Simulation summary

InAlAsBi (Cm)
functional: r2SCAN+rVV10
volume: 29.9 Å³ per atom

YGa₃N₄ (Pm)
functional: PET-OMat-S (machine-learned potential)
volume: 13.3 Å³ per atom

GaAl₂N₃ (Cm)
functional: MACE-MPA-0 (machine-learned potential)
volume: 11.0 Å³ per atom

PbGeS3 (P21/c)
functional: rev-vdW-DF2
volume: 25.0 Å³ per atom

Fe₂W₂Ni (Cmmm)
functional: DFT-r2SCAN
volume: 12.4 Å³ per atom

Sc₃In₂GaN₆ (P3m1)
functional: PET-OMAD-S (machine-learned potential)
volume: 14.1 Å³ per atom

alpha-cristobalite SiO2 (P41212)
functional: rigid-ion Morse (force field)
volume: 13.3 Å³ per atom
expt.: volume = 14.27 Å³/atom (296 K, diffraction)

TiSnO₄ (P2₁/c)
functional: MACE-MPA-0 (machine-learned potential)
volume: 10.7 Å³ per atom

alpha-germanium selenide (Pnma)
functional: DFT (LDA)
volume: 21.8 Å³ per atom
expt.: volume = 22.57 Å³/atom (diffraction)

Ga₄Te₂SeS (Cm)
functional: rev-vdW-DF2
volume: 27.1 Å³ per atom

Co₃PtSi₄ (R3)
functional: GFN1-xTB (tight binding)
volume: 12.6 Å³ per atom

sodium metathioborate (P2₁/c)
functional: DFT-PBEsol
volume: 24.9 Å³ per atom
expt.: NaBS2 (R-3c): volume = 20.65 Å³/atom (diffraction)

MgCd₃O₄ (Amm2)
functional: DFT-PBEsol
volume: 15.1 Å³ per atom

gallium(III) sulfide (R3̄c)
functional: DFT (LDA)
volume: 17.6 Å³ per atom
expt.: Ga2S3 (Cc): volume = 21.34 Å³/atom (294 K, diffraction)

zinc-blende GaSb (F-43m)
functional: DFT-PBE
volume: 30.0 Å³ per atom

Sr₄Zr₃TiO₁₂ (Im3̄m)
functional: rigid-ion Morse (force field)
volume: 13.8 Å³ per atom